## bct elemental tin (I4/mmm)
PET-OMat-S (machine-learned potential) results
remark: doubtful: it relaxed to a cell whose proportions differ from the given one's by over 8%
atomic volume: 27.9 Å³ per atom
lab value: volume = 29.51 Å³/atom (diffraction)

## Sn4Ge3Si5 (Cm), +3% biaxial strain in the (100) plane
MS2 results
atomic volume: 27.6 Å³ per atom

## Ag2S (Fm-3m)
PBEsol results
atomic volume: 18.9 Å³ per atom
lab value: Ag2S (P21/c): volume = 18.95 Å³/atom (diffraction)

## Ba2SnTiO6 (Amm2)
rigid-ion Morse (force field) results
remark: doubtful
atomic volume: 13.4 Å³ per atom

## TiSnS4 (titanium tin sulfide) (Imma), -3% isotropic strain within the (001) plane
PET-OMAD-S (machine-learned potential) results
atomic volume: 20.3 Å³ per atom

## intermetallic CoIn3 (P4_2/mnm), -1.5% isotropic strain within the (001) plane
PBEsol results
atomic volume: 19.8 Å³ per atom
lab value: unstrained CoIn3 (P42/mnm): volume = 20.70 Å³/atom (diffraction)

## ZrRu3C (zirconium ruthenium carbide) (Pm-3m)
optB88-vdW results
atomic volume: 13.9 Å³ per atom

## NbReS4 (P-6m2), at 2 GPa
rev-vdW-DF2 results
atomic volume: 17.6 Å³ per atom

## tetragonal potassium antimony hexafluoride (P4_2/mcm)
PET-OMat-S (machine-learned potential) results
atomic volume: 17.9 Å³ per atom

## SrAu4CTe (R3m)
AM05 results
atomic volume: 20.9 Å³ per atom

## zinc-blende CdS (F-43m)
r2SCAN results
atomic volume: 25.5 Å³ per atom
lab value: volume = 24.81 Å³/atom (diffraction)

## RuNiSi4 (ruthenium nickel silicide) (P4/mmm)
PET-OMat-S (machine-learned potential) results
atomic volume: 14.3 Å³ per atom

## intermetallic MnCoNi6 (P4/mmm), -3% strain applied along the [001] axis
PBE results
atomic volume: 11.1 Å³ per atom

## MgSiN2 (magnesium silicon nitride) (R3m)
MACE-MPA-0+D3(BJ) (machine-learned potential) results
atomic volume: 10.8 Å³ per atom

## ScIn3Ga2As6 (Cm)
PBEsol results
atomic volume: 26.3 Å³ per atom

## Lu3Ni11B4 (P6/mmm)
PBE results
atomic volume: 11.7 Å³ per atom

## MnGaAlO4 (Imma)
PBE+U results
atomic volume: 10.7 Å³ per atom

## NiFe (R-3m), -1.6% biaxial strain in the (0001) plane
MACE-MPA-0 (machine-learned potential) results
atomic volume: 11.2 Å³ per atom
lab value: unstrained NiFe (P4/mmm): volume = 11.49 Å³/atom (diffraction)

## fluorite-type strontium difluoride, +1% isotropic strain within the (110) plane
PET-OMat-S (machine-learned potential) results
atomic volume: 17.0 Å³ per atom
lab value: unstrained SrF2 (Fm-3m): volume = 16.26 Å³/atom (diffraction)

## Cs4BiVCl12 (R-3m)
PBE results
atomic volume: 34.4 Å³ per atom

## InGaAl2Sb4 (indium gallium aluminum antimonide) (P1), Cm ordered phase, 46% dissimilar pairs
PBEsol results
atomic volume: 30.4 Å³ per atom

## fcc palladium, -1% isotropic strain within the (001) plane
MEAM (force field) results
atomic volume: 14.6 Å³ per atom
lab value: unstrained Pd (Fm-3m): volume = 14.75 Å³/atom (diffraction)

## intermetallic MoIr (R-3m), +4.5% isotropic strain within the (0001) plane
r2SCAN results
atomic volume: 15.8 Å³ per atom
lab value: unstrained MoIr (Pmma): volume = 14.64 Å³/atom (diffraction)

## W3MoSe8 (tungsten molybdenum selenide) (Pmm2), +1.6% strain applied along the [100] axis
rev-vdW-DF2 results
atomic volume: 20.8 Å³ per atom